| compound | symmetry | system | theory | remark | result | experimental value |
|---|---|---|---|---|---|---|
| YAsO3 | P21/m | - | r2SCAN+rVV10 | - | cell volume per atom 12.4 Å³ per atom | - |
| MgAl2O4 | Imma | temperature: 300, grain: 20 | Boltzmann equation in PET-MAD, on a structure that the potential relaxed and DFT didn't | - | direction-averaged lattice thermal conductivity at 300 K from the phonon BTE with a machine-learning interatomic potential 45.18 W/(m K); largest principal value of the lattice thermal conductivity tensor at 300 K (machine learning interatomic potential, phonon BTE) 46.84 W/(m K); MLIP-BTE phonon thermal conductivity at 300 K, minimised over all directions 44.35 W/(m K); κL,max/κL,min at 300 K (MLIP, BTE) 1.06; κL,avg (300 K, isotopically pure, BTE, MLIP) 46.08 W/(m K); average phonon linewidth-to-frequency ratio at 300 K from the Boltzmann transport equation with a machine-learned interatomic potential 0.56 % | MgAl2O4 (spinel, Fd-3m): thermal conductivity = 14.6 W/(m K) (300 K) |
| LiPrZn2Al2 | Cmmm | - | r²SCAN | - | ΔEf -0.35 eV per atom | - |
| Zn8Si18O41(BO3)2 | C2 | compare: mixture | LDA against the same mixture relaxed again | - | energy above the competing phase assemblage in the local-density approximation 47 meV atom⁻¹ | - |
| MgAs2 | I4122 | temperature: 300 | r²SCAN | - | r2SCAN Boltzmann-transport lattice thermal conductivity κl along the best-conducting direction at 300 K 9.40 W/(m K); mean κ_lat at 300 K with no phonon–isotope scattering (r2SCAN phonon BTE) 7.41 W/(m K); relative weight of four-phonon processes in the scattering of heat-conducting phonons at 300 K (r2SCAN Boltzmann transport) 8.0 %; Λ50 at 300 K (phonon BTE, r2SCAN) 69.8 nm; aa component of the lattice thermal conductivity tensor at 300 K (BTE with r2SCAN force constants) 6.31 W/(m K); BTE-calculated b-direction phonon thermal conductivity κph at 300 K in r2SCAN 6.31 W/(m K) | - |
| wilkmanite (Ni3Se4) | C2/m | - | r²SCAN | - | ΔEf -0.33 eV per atom | - |
| W2SiTeSe5 | P2 | - | r2SCAN+rVV10 | - | theoretical EP at the smallest direct gap 2.46 eV | - |
| Ti2TaRe3 | P4/mmm | - | r²SCAN | - | G-modulus 108 GPa; E-modulus 284 GPa | - |
| Be3Zr2O7 | P-421m | - | r²SCAN | - | G-modulus 115 GPa; E-modulus 289 GPa | - |
| InBr3 | Fddd | - | r²SCAN | - | G-modulus 7 GPa; E-modulus 18 GPa | - |
| Cs3AsTe3 | C2/c | - | r2SCAN+rVV10 | - | G-modulus 7 GPa; E-modulus 18 GPa | - |
| Pt2TiO6 | P-31m | temperature: 300 | Boltzmann equation in PET-MAD, on a structure that the potential relaxed and DFT didn't | - | κC/(κP + κC) at 300 K (phonon BTE, ML potential) 1.00 %; fractional four-phonon scattering rate Γ4/Γ_tot of heat-carrying phonons at 300 K from the Boltzmann transport equation (BTE) using an ML interatomic potential 3.0 %; phonon mean free path at 50% cumulative lattice thermal conductivity at 300 K (BTE, machine-learning potential) 81.3 nm; lattice contribution to the a-axis thermal conductivity at 300 K (MLFF + BTE) 35.17 W/(m K); lattice thermal conductivity along the b axis at 300 K from the Boltzmann transport equation with a machine-learning potential 35.17 W/(m K); κL along c at 300 K (MLIP-BTE) 20.93 W/(m K) | - |
| As2Cl5 | P-1 | - | DD-RSH-CAM with spin-orbit coupling | - | theoretical band gap Eg 3.96 eV | - |
| Si13C14P | R3 | compare: mixture | RPBE | - | DFT-RPBE band gap energy Eg 0.00 eV | - |
| As2Te2Se | P21/c | - | HSE06 | - | theoretical smallest valence-to-conduction band separation at the same k-point 1.04 eV | - |
| CuIn2PS2 | I-4m2 | temperature: 300 | Boltzmann equation in PET-MAD, on a structure that the potential relaxed and DFT didn't | - | κC/(κP + κC) at 300 K (phonon BTE, ML potential) 1.28 %; fractional four-phonon scattering rate Γ4/Γ_tot of heat-carrying phonons at 300 K from the Boltzmann transport equation (BTE) using an ML interatomic potential 21.8 %; phonon mean free path at 50% cumulative lattice thermal conductivity at 300 K (BTE, machine-learning potential) 160.4 nm; lattice contribution to the a-axis thermal conductivity at 300 K (MLFF + BTE) 8.71 W/(m K); lattice thermal conductivity along the b axis at 300 K from the Boltzmann transport equation with a machine-learning potential 8.71 W/(m K); κL along c at 300 K (MLIP-BTE) 6.33 W/(m K) | - |
| Hf(CN2)2 | Pbcn | - | r²SCAN | - | D_calc 3.80 g cm⁻³; energy above the convex hull of competing phases 24 meV atom⁻¹; E_coh per atom 6.46 eV per atom | - |
| Ti5Ni4CuGaGe4 | R3m | - | r2SCAN, from the elastic constants | - | polycrystalline P-wave velocity VP 6.38 km/s; polycrystalline transverse sound velocity 3.65 km/s; elastic Debye temperature 490 K | - |
| Sr4AlNbO8 | P21/c | - | r2SCAN+rVV10 | - | cell volume per atom 14.4 Å³ per atom | - |
| Sc3ZnAl7Ge(112) | Pmmm | - | r²SCAN | - | electron work function 4.19 eV | - |
| PbCu2O2 | C2/c | temperature: 300 | Boltzmann equation in PET-MAD, on a structure that the potential relaxed and DFT didn't | - | direction-averaged lattice thermal conductivity at 300 K from the phonon BTE with a machine-learning interatomic potential 3.04 W/(m K); largest principal value of the lattice thermal conductivity tensor at 300 K (machine learning interatomic potential, phonon BTE) 3.70 W/(m K); MLIP-BTE phonon thermal conductivity at 300 K, minimised over all directions 2.54 W/(m K); κL,max/κL,min at 300 K (MLIP, BTE) 1.45; κL,avg (300 K, isotopically pure, BTE, MLIP) 3.06 W/(m K); average phonon linewidth-to-frequency ratio at 300 K from the Boltzmann transport equation with a machine-learned interatomic potential 2.01 % | - |
| ErHgGa | P63mc | - | r²SCAN | 4f moments left out | magnetization M 0.00 μB per atom | - |
| CsInO2 | Pbca | - | r²SCAN | - | bulk modulus 48 GPa | - |
| Lu2Si2O7 | C2/m | - | PBEsol, quasi-harmonic to first order | - | average linear thermal expansion coefficient at 300 K (PBEsol) 1.9 10⁻⁶/K; linear thermal expansivity α averaged from 300 K to 1000 K using the PBEsol functional 3.1 10⁻⁶/K; GGA-PBEsol mean Grüneisen coefficient at 300 K 0.38; (∂P/∂T)_V at 300 K from PBEsol 0.87 MPa/K | linear thermal expansion coefficient = 5.4 10⁻⁶/K (polycrystal, 295 to 1523 K, dilatometry up to 1250 °C) |
| RbAgCu2Cl4 | I222 | - | HSEsol | - | ion-clamped dielectric constant 3.03; frequency of the lowest Γ-point optical mode 37 cm^-1; maximum zone-center phonon frequency with LO-TO splitting 394 cm^-1 | - |
| MgGeSb2 | I-42d | wavelength: 850, thickness: 1000, diameter: 20, bias: 1, gap: HSE06, bands: hse06 | HSE06, with r2SCAN's spin-orbit correction | - | theoretical photodiode band gap 0.77 eV | - |
| Ti3Sn | Pm-3m | - | r2SCAN+rVV10 | - | cell volume per atom 18.2 Å³ per atom | - |
| BeNbTe | Cmcm | - | linear response in r2SCAN | - | total EPC strength 0.77 | - |
| Tl5V3O12 | C2/c | - | r2SCAN+U | - | theoretical band gap Eg 1.83 eV | - |
| Ag2S3 | Fdd2 | - | HSE06 with spin-orbit coupling where it matters, averaged at 300 K, over all directions | - | average hole effective mass (HSE06) 0.59 m₀ | - |
| Ba4Bi2Cd2O10(O2) | Amm2 | - | G0W0@r2SCAN | - | G0W0 band narrowing at the Fermi level (r2SCAN starting point) -16 %; r2SCAN+G0W0 occupied QP bandwidth 8.79 eV; G0W0 quasiparticle weight at the Fermi level (r2SCAN starting point) 0.50 | - |
| ZnScGaS4 | I-4 | - | r2SCAN, at 300 K with vibrations | - | phonon-corrected volume V at 300 K from the r2SCAN meta-GGA 22.91 Å³ per atom | - |